When Hg4Ag5P8Cl5 (C2/m, #12) is calculated with a photodiode's simulation (drift-diffusion, with HSE06's gap and carriers and r2SCAN+rVV10's spectrum) (remark: for evenly absorbed light, since the calculation absorbs none), the photodiode f_3dB is 2.91 GHz and the saturation current density J_sat is 2333.2 A/cm². We ran r²SCAN on CaCu5-type Ni5Th and found that its volume is 14 Å3/atom. Experiment gives it a volume of 14.02 Å³/atom (diffraction). When Cd4SrLi (P6/mmm, #191) is calculated with r²SCAN, the volume is 26 Å3/atom. We ran HSE06 on HfCd2O4 (C2/m, #12) (temperature: 300) and found that its c-axis lattice thermal conductivity at 300 K from the Boltzmann transport equation with HSE06 is 7.43 W/(m K). We ran r²SCAN on cubic SnBaO3 (Pm-3m, #221) and found that its calculated density is 7.16 g cm⁻³, its energy above the lowest-energy combination of other phases is -36 meV atom⁻¹ and its cohesive energy is 5.23 eV per atom. In experiments on it, the density is 7.23 g/cm³ (cubic, calculated from lattice constant). We ran r²SCAN on Mg2Ru3O8 (C2/m) and found that its elastic shear modulus is 50 GPa and its elastic modulus is 135 GPa. When Fe2Ba3O6 (I4/mmm, #139) is calculated with r2SCAN+U (remark: without scattering by spins), the a-axis lattice thermal conductivity κ_lat at 300 K (r2SCAN+U, phonon BTE) is 5.69 W/(m K), the lattice thermal conductivity along the b axis at 300 K (BTE, r2SCAN+U) is 5.69 W/(m K), the c-axis lattice thermal conductivity at 300 K from the Boltzmann transport equation with r2SCAN+U is 3.92 W/(m K), the lattice thermal conductivity along the most conductive direction at 300 K (BTE, r2SCAN+U) is 5.69 W/(m K) and the directionally averaged isotopically pure lattice thermal conductivity κ_lat at 300 K from the Boltzmann transport equation with r²SCAN+U is 5.11 W/(m K). We ran r2SCAN+rVV10 on the (101) TiCa4N4 surface (P-1, #2) and found that its surface energy σ is 1.3 J/m2. When VSc3O6 (R-3, #148) is calculated with r2SCAN+U, with HSE06's ε∞, the low-frequency dielectric constant is 14. When FeCoBi2O6 (P4mm, #99) is calculated with r²SCAN, the maximum on-site magnetic moment is 3.58 μB, the net magnetization is 0.00 T and the energy of the lowest non-ferromagnetic order relative to the ferromagnetic state is -198 meV per magnetic atom. We ran DD-r2SCANH with spin-orbit coupling on GaGeBr (Cmcm) and found that its DD-r2SCANH minimum direct gap minus fundamental gap is 0.00 eV. When cubic double perovskite TaAlSr2O6 is calculated with Boltzmann equation in r2SCAN, the Wigner coherence term as a fraction of the total lattice thermal conductivity at 300 K (r2SCAN, Boltzmann transport) is 7.48 %, the max-to-min anisotropy ratio of the phonon thermal conductivity at 300 K from r²SCAN BTE calculations is 1.00, the lattice thermal conductivity along the least conductive direction at 300 K (BTE, r2SCAN) is 9.20 W/(m K), the mean fractional phonon linewidth ⟨Γ/ω⟩ at T = 300 K from r²SCAN is 1.9 % and the Tr(κL)/3 at 300 K from DFT (r2SCAN) and the Boltzmann transport equation is 9.20 W/(m K).